First-principles data

compound, symmetry, theory, remark, calculated band gap [eV], experiment
rock salt promethium nitride, -, HSE06, 4f levels left out, 0.61, -
Cs4Li3MgSbTe3, C2/m, r²SCAN+rVV10, -, 1.85, -
Sr21Zn41Si3P40, P1, LAK, -, 1.19, -
Mg2InVN4, I-42m, HSE06, -, 2.56, -
calcium carbide-III, C2/m, DD-RSH-CAM, -, 4.64, -
Sr2PdO3, Immm, HSE06, -, 2.04, -
GeOF2, Pnma, r²SCAN+rVV10, -, 4.36, -
Na3HgRu4O12, R3, HSE06, -, 1.19, -
CaMn2P2, P-3m1, HSE06, -, 1.54, -
ZnMnTe2, R3m, HSE06+D3, -, 2.35, "ZnMnTe2 (alloy, F-43m): optical gap 2.0 eV (UV-vis-NIR absorption edge)"
LiBaLaWO6, Pc, HSE06, -, 4.72, -
NaBiNiTeO6, Pc, HSE06, -, 3.83, -
Na8Au2Te5Cl30, P-1, HSE06, -, 2.64, -
Cs2SrI4, Pbam, HSE06, -, 4.69, -
CuBe2AlTe4, I-42m, HSE06, -, 2.33, -
CuBe2GaTe4, I-4, HSE06+D3, -, 1.59, -
Na3Be2ZnP3, P-62m, HSE06, -, 1.24, -
Ti3B4O6N4, P312, HSE06, -, 1.58, -
TaVB2, Cmcm, r2SCAN, -, 0.00, -
InGa3Se5, I2_12_12_1, r²SCAN+rVV10, -, 0.43, -
ilmenite-type ZnSnO3, R-3, HSE06, -, 3.43, "band gap 3.7 eV (powder, optical absorption)"
Cd2SiS4, Pnma, evGW0, -, 3.24, -
silicon pyrophosphate, P6_3/m, HSE06, -, 8.22, -
Y3AlO6, Cmc21, HSE06, -, 6.08, -